Tb3NbO7 (Cmcm, #63) by r2SCAN meta-GGA → volume 13.2 Å^3/atom
EuNiN (P42/mmc, #131) by r2SCAN meta-GGA → bulk modulus 117 GPa
CuHgTe2 (I-42d, #122) by r2SCAN meta-GGA → bulk modulus 50 GPa
CsHoZnSe3 (Cmcm, #63) by HSE06 hybrid DFT → formation enthalpy -1.61 eV atom⁻¹
AcTe (Fm-3m, #225) by r2SCAN+rVV10 → formation enthalpy -1.77 eV atom⁻¹
AgGaTe2 (I-42d, #122), (110)-oriented surface by r2SCAN meta-GGA → valence band maximum below the vacuum level 5.39 eV
TiFe2Al5 (I4/mmm), (114) surface by r2SCAN meta-GGA → surface energy σ 1.45 J/m²
Ca9Pb3O2 (P-3m1, #164) by r2SCAN meta-GGA → modulus of rigidity 41 GPa, Young's modulus E 96 GPa
GdCrB4 (Pbam, #55) by r2SCAN meta-GGA → bulk modulus 199 GPa
low-pressure Mg3BN3 by r2SCAN0 → formation enthalpy -1.04 eV atom⁻¹
α-Al2O3 (R-3c) by r2SCAN meta-GGA → net magnetization 0.00 μB/atom
Hf2PtCu (P21/m, #11) by r2SCAN meta-GGA → density ρ 14.33 g cm⁻³, ΔE vs. competing phases 3 meV/atom, atomization energy per atom 6.27 eV atom⁻¹, density of states at the Fermi level 0.57 per eV per atom
clinopyroxene NaScGe2O6 by r2SCAN meta-GGA → bulk modulus 82 GPa [experimental value: bulk modulus = 79 GPa (single crystal, single-crystal X-ray diffraction in a diamond-anvil cell)]
1T-TiS2 (P-3m1, #164) by optB86b-vdW → net magnetization 0.00 μB/atom
CoCu3Al6 (P3m1, #156) by r2SCAN meta-GGA → modulus of rigidity 90 GPa, Young's modulus E 218 GPa
PtAsS (Pca21) by r2SCAN meta-GGA → net magnetization 0.00 μB/atom
Zr2TaC3 (I4/mmm), interstitial Fe by r2SCAN meta-GGA → binding energy E_b of one inserted Fe atom -4.46 eV, effective volume of one added iron atom 18.0 Å³, M_tot(host cell + one Fe atom) − M_tot(host cell) 1.83 μB
2H-MoS2 by r2SCAN+rVV10 → density ρ 4.90 g cm⁻³, ΔE vs. competing phases -258 meV/atom, atomization energy per atom 5.04 eV atom⁻¹ [experimental value: density = 5.05 g/cm³ (molybdenite), cohesive energy = 5.18 eV per atom]
MgZn2Te3 (Cc, #9), neutral V_Zn defect, Zn-rich by r2SCAN+rVV10 → energy of formation 2.90 eV
Ca(OH)2 (P21/c) by r2SCAN meta-GGA → formation enthalpy -2.00 eV atom⁻¹ [experimental value: Ca(OH)2 (portlandite, P-3m1): formation enthalpy = -986.09 kJ/mol (298 K)]
thortveitite-type Ca2As2O7 (C2/m) by HSE06 hybrid DFT → HSE06 minimum same-k energy spacing from the lowest conduction band to the next near the conduction band minimum (up to 5 eV) 2.74 eV
SrBi2 (C2/m, #12) by r2SCAN+rVV10 → net magnetization 0.00 μB/atom
Ba4In6O13 (Iba2, #45) by r2SCAN meta-GGA → volume 15.8 Å^3/atom [experimental value: volume = 15.51 Å³/atom (diffraction)]
Ca3Hf2O7 (Cmc21) by r2SCAN meta-GGA → formation enthalpy -3.56 eV atom⁻¹